As measured, unstrained TiO2 (P42/mnm) has a volume of 10.41 Å³/atom (diffraction). Within CHGNet 0.3.0 (machine-learned potential), bronze-phase TiO₂ (under uniaxial strain of -1% in the [100] direction) is found to have a volume per atom of 12.2 A^3/atom. the hafnium zirconium nitride Hf₃Zr₂N₄ [#12] was studied in MACE-MPA-0 (machine-learned potential), where its volume per atom equals 13.2 A^3/atom. Within r2SCAN meta-GGA, AgGdOS [#129] is found to have a volume per atom of 17.4 A^3/atom. SnPTe₃ [#6] (Pm ordered phase, 67% dissimilar pairs) was studied in DFT (PBEsol), where its volume per atom equals 29.4 A^3/atom. Within DFT (PBEsol), Sr3AsClBr2 [P4/mmm] is found to have a volume per atom of 32.9 A^3/atom. Within DFT-LDA, AuS₂I [#20] is found to have a volume per atom of 27.0 A^3/atom. Within SevenNet-l3i5 (machine-learned potential), the zinc copper oxide ZnCu₃O₄ [#223] is found to have a volume per atom of 10.3 A^3/atom. intermetallic Ni₂Ti₃Cu₃Al₂ [#6] was studied in MACE-MPA-0 (machine-learned potential), where its volume per atom equals 13.8 A^3/atom. the bismuth hafnium nitride BiHf₅N₄ [#12] was studied in PET-OMat-S (machine-learned potential), where its volume per atom equals 16.1 A^3/atom. Within optPBE-vdW, Mo₃S₂Te₄ [#156] (1.5 GPa) is found to have a volume per atom of 23.5 A^3/atom. Within optB88-vdW, the iron titanium sulfide FeTi₂S₄ [#227] (4 GPa) is found to have a volume per atom of 17.5 A^3/atom. Within BEEF-vdW, WSTe [#156] is found to have a volume per atom of 23.1 A^3/atom. Within DFT (PBEsol), the platinum bismuth tin oxide PtBi₂SnO₆ [#146] is found to have a volume per atom of 14.0 A^3/atom. ordered PbZn₂S₀.₅Se₂.₅ [#156] was studied in r2SCAN meta-GGA, where its volume per atom equals 26.4 A^3/atom. the palladium silicide Pd₅Si [#189] was studied in PET-OMat-S (machine-learned potential), where its volume per atom equals 14.8 A^3/atom. C₆H₁₂AgN₂O₈ [#2] was studied in r2SCAN+D3(BJ), where its volume per atom equals 9.1 A^3/atom.